Simulation summary

## CdI2, Al substitutional on Cd in a sheet, doped with 14.3% aluminum, biaxially strained in-plane by +2.25%
GGA-PBEsol results
maximum spin magnetic moment on a single atom: 0.212 μB

## anatase-type ZrO2, (110) face, 7.1 Å thick film
GGA-PBEsol results
calculated E_g (direct): 3.252 eV
experiment: bulk ZrO2 (monoclinic, P21/c): smallest direct gap 5.3 eV (electron energy loss spectroscopy)

## Fe2P-type Pd2Si, Ge substitutional on Si (site 1 of 2), 16.7% Ge-doped
GGA-PBE results
N(E) within ~0.4 eV of E_F: 0.236 states/eV per atom

## Ni (Fm-3m), Ir substituting for Ni, 1 in 27
r²SCAN results
remark: doubtful: it includes the strain energy of another functional's geometry
substitution energy E_sub: 0.1 eV

## NaLiTa2O6 (R3), Sn substituting for Ta (site 2 of 2), 1 in 8
GGA-PBEsol results
unit cell dimension a: 5.353 Å
lattice constant c: 13.81 Å
average bond length at the dopant site (6 nearest neighbors): 2.051 Å
relative variation of the volume per atom: 0.807 %

## ZnS, (10-10) film, about 10 Å thick
PW91 results
electron affinity: 3.6 eV

## AlN, (10-10) face, 5.4 Å thick film
DFT-LDA results
remark: doubtful: it includes the strain energy of another functional's geometry
specific surface energy: 2.5 J m⁻²

## cristobalite-like BPO4, neutral B antisite on the P site, supercell size: 30 atoms
r²SCAN results
net magnetic moment of the simulation cell (spin only): 2 μB
maximum spin magnetic moment on a single atom: 0.413 μB

## TiO2(B) (C2/m), (001) face, 6.3 Å thick film
GGA-PBE results
electron affinity: 4.4 eV
experiment: TiO2 (phase not stated): electron affinity 4.1 eV

## GeS, 2D sheet
r²SCAN results
electron affinity: 3.3 eV

## Al3PAs2 (P3m1)
PBE+D3 results
calculated bandgap energy: 1.4 eV

## ordered Sn0.25Si0.25Ge0.5 (Cm)
GGA-PBEsol results
bulk modulus K: 65 GPa

## In8Te2Se5S (Pm)
MACE-MPA-0+D3(BJ) (machine-learned potential) results
lowest zone-center optical phonon frequency (negative if imaginary): 33.47 cm^-1

## MoTa2CN2 (Amm2), (010) face, 18.2 Å thick film
GGA-PBEsol results
N(E) within ~0.2 eV of E_F: 0.375 states/eV per atom

## AlAg4 (R-3m)
r²SCAN+D3(BJ) results
N(E) within ~0.4 eV of E_F: 0.271 states/eV per atom

## NbP (I41md)
PBEsol0 results
calculated bandgap energy: 0.0 eV
experiment: band gap 0 eV (a metal, no gap)